First-principles data

[DFT-LDA] rock salt YSe: volume = 22.5 Å³/atom; vs observed: volume = 23.76 Å³/atom (diffraction)
[rMS-RPBEl] ordered Mg0.25Cd0.5Hg0.25S in I-42m: volume = 25.6 Å³/atom
[r²SCAN] CoAu4Cu5 in P3m1: volume = 14.3 Å³/atom
[OFR2] ZrAgGa in P63/mmc: volume = 17.8 Å³/atom
[SevenNet-l3i5 (machine-learned potential)] Ta4C5 in I4/m: volume = 12.2 Å³/atom
[HSE] TlSbF8 in Amm2: volume = 14.0 Å³/atom
[OFR2] ordered Sc2P0.5As0.5Bi in P2/m: volume = 22.6 Å³/atom
[GGA-PBEsol] K2AgF3 in P-3m1: volume = 17.1 Å³/atom
[GGA-PBEsol] Hg5Be2Te7 in R-3m: volume = 24.8 Å³/atom
[DFT-LDA] MgIrLi2 in I4/mmm: volume = 13.7 Å³/atom
[SCAN] AuAg in I41/amd, I41/amd starting geometry: volume = 17.0 Å³/atom
[PET-OMat-S (machine-learned potential)] SrNiCoSn2 in P4/nmm: volume = 21.0 Å³/atom
[MS0] Ga3B2As5 in Imm2: volume = 18.8 Å³/atom
[r²SCAN] VCrPt6 in P-6m2: volume = 14.8 Å³/atom
[PET-OMat-S+D3(BJ) (machine-learned potential)] BI3 in P63/m, at 4 GPa: volume = 29.7 Å³/atom; vs observed: BI3 (P63/m) at ambient pressure: volume = 38.48 Å³/atom (diffraction)
[CHGNet 0.3.0 (machine-learned potential)] Fe3CoMn2 in C2/m: volume = 10.5 Å³/atom